{"formula": "BeCdSn2As4", "sg": "I-4, no. 82", "xc": "HSE06", "calculated Eg^dir [eV]": 0.79}
{"formula": "BaSr3O4", "sg": "Pm-3m, no. 221", "xc": "HSE06", "calculated Eg^dir [eV]": 3.93, "calculated energy gap including spin-orbit interaction [eV]": 3.81}
{"formula": "In3AlP4", "sg": "I-42m", "xc": "HSE06", "calculated Eg^dir [eV]": 2.00, "ρ [g/cm³]": 4.24, "energy relative to the most stable decomposition products [meV per atom]": 5, "observed": "In3AlP4 (alloy, P63mc): band gap = 2.05 eV (nanostructure, 300 K, cathodoluminescence)"}
{"formula": "Zn2GeSiP4", "sg": "I-4, no. 82", "xc": "r2SCAN+rVV10", "calculated Eg^dir [eV]": 1.60}